Simulation summary

According to r²SCAN+rVV10, rhombohedral NpIn2CsI6 in R3, rhombohedral has a nearest-neighbour Np–I distance of 3.10 Å, a nearest-neighbour In–I distance of 3.35 Å and a nearest-neighbour Cs–I distance of 3.74 Å.
According to r²SCAN+U, monoclinic V5Ba5O14 in C2/m, monoclinic has an electron effective mass at 4° from the a axis of 6.2 m_0, an effective electron mass in the b direction of 7.4 m_0 and an electron effective mass at 4° from the normal to the ab plane of 8.9 m_0.
At the r2SCAN level, hexagonal Sn2NiSc6 in P-62m, hexagonal shows a volume-normalized absorption cross section of a small nanosphere in water (400–700 nm) of 17 μm²/μm³ and a volume-normalized absorption cross section of a small nanosphere in water (700–1350 nm) of 6.7 μm²/μm³.
According to r²SCAN+rVV10, monoclinic RhMnSe4 in P2/m, monoclinic has a nearest-neighbour Mn–Se distance of 2.48 Å and a nearest-neighbour Rh–Se distance of 2.48 Å.
At the r2SCAN level, tetragonal SnIn2ZnBa in I4mm, tetragonal shows a ρ × λ (worst axis) of 58.6 ×10⁻¹⁶ Ω m².
Experiment gives CaMoO4 (I41/a) a band gap of 4.76 eV (single crystal, optical absorption edge). According to r2SCAN, CaMoO4 in I41/amd has a r2SCAN-calculated gap in the absence of spin-orbit effects of 4.21 eV.
At the r2SCAN level, Ta3Pt in Pm-3n shows an orbital-resolved DOS at EF for Ta 5d (eV⁻¹ per Ta atom) of 1.27 and an orbital-resolved DOS at EF for Pt 5d (eV⁻¹ per Pt atom) of 0.60.
At the HSE06 level, monoclinic EuSrBr4 in P2/m, monoclinic shows a calculated smallest valence-to-conduction band separation at the same k-point of 3.44 eV.
According to r2SCAN, Ag5Au6Ga in Cmmm has a calculated band gap with SOC of 0.00 eV.
According to r2SCAN, orthorhombic AlRbH2 in Pnma, orthorhombic has a hole eff. mass (b direction) of 0.12 m_0, a mh* along c of 6.1 m_0 and a hole effective mass along a of 7.3 m_0.
According to r2SCAN, hexagonal Ga3Ir2NiZr3 in P-62m, hexagonal has a Bader volume averaged over Zr sites of 13.2 Å3, a Bader volume averaged over Ni sites of 15.3 Å3, a Bader volume averaged over Ir sites of 23.5 Å3 and a Bader volume averaged over Ga sites of 15.9 Å3.
According to r2SCAN, orthorhombic AlNiFe2 in Immm, orthorhombic has an unscreened Drude plasma energy of 6.03 eV, a smallest principal Drude plasma energy ħω_p of 5.52 eV, a lowest plasmon excitation energy of 16.84 eV, a −Re(ε)/Im(ε) at a wavelength of 633 nm of 0.41, a solar energy absorption of an opaque layer of 37 % and a visible light transmittance of a 10 nm film of 32 %.